Calculated properties

| Compound | Functional | a-axis lattice constant [angstrom] | Lattice parameter b [angstrom] | c-axis lattice parameter [angstrom] | measured |
|---|---|---|---|---|---|
| β-BiTaO4 | r2SCAN | 5.591 | 7.696 | 7.799 | a = 5.588 Å (neutron powder diffraction, on the paper's own axes) |